Calculated properties

compound, space group, system, expt., theory, remark, computed lowest direct band-gap energy E_dir [eV]
InAlO3, C2/m, at 4 GPa, -, HSE06@PBE, -, 4.322
Hf3ZrO8, Pmm2, -, -, HSE03, -, 5.968
Sn6SiO8, P63mc, -, -, PBE, -, 1.893
B1 lithium chloride, -, +1% biaxial strain in the (110) plane, unstrained LiCl (Fm-3m): band gap 9.4 eV, GW (G0W0 from PBE), -, 9.114
Zn2SiGeN4, Pc, +1% biaxial strain in the (001) plane, -, HSE06@PBE, -, 4.126
lanthanum yttrium oxide, P3m1, -, -, HSE06, -, 5.961
gamma-lithium metaborate, -, -, LiBO2 (P21/c): optical gap 7.56 eV (vacuum-UV transmission cutoff), GW (G0W0 from PBE), -, 9.984
rock-salt silver chloride, Fm-3m, +2.25% shear strain between [110] and [001], "unstrained AgCl (Fm-3m): smallest direct gap 5.15 eV (single crystal, direct transition at zone centre)", PBE, -, 2.885
SbSBr, Pnma, +0.75% biaxial strain in the (001) plane, unstrained SbSBr (Pnma): band gap 2.2 eV, HSE06@PBE, -, 2.535
silica, P6422, -0.75% uniaxial strain along [1-100], "unstrained SiO2 (P42/mnm): optical gap 8.75 eV (single crystal, 290 K, optical absorption threshold)", HSE06@PBE, -, 7.627
K2CdSe2O6, R-3m, -, -, HSE06@PBE, -, 5.598
calcite calcium carbonate, -, -, -, PBE0@PBE, -, 8.142
wurtzite cadmium telluride, P63mc, -, "CdTe (P63mc): band gap 1.47 eV (film, UV-Vis absorption)", HSE06, -, 1.699
Pb2TeO5, C2/c, -, -, HSE06@PBE, -, 3.499
tetragonal lanthanum oxyfluoride, -, -, -, PBE, -, 4.729
Mg3Zn3Al4N8, C2, -, -, LDA, -, 2.201
Zn2TeS, P-4m2, -, -, PBE0, -, 2.502
MgZnS2, P-4m2, -, -, GW (G0W0 from PBE), -, 3.838
SnPbO2, Cmc21, -, -, rev-vdW-DF2, -, 1.702
In3Al3Sb3PAs2, Cm, at 0.5 GPa, -, PBE0, -, 1.399
Sn2SeTe, Amm2, +1.5% biaxial strain in the (001) plane, -, PBE0, doubtful, 1.265
C3Si, R3m, -, -, optB88-vdW, -, 3.580
lithium thioindate, P3m1, -, LiInS2 (Pna21): band gap 3.54 eV (single crystal), PBE+D3(BJ), -, 0.721
magnesium aluminate, Imma, -, -, PBEsol, -, 4.654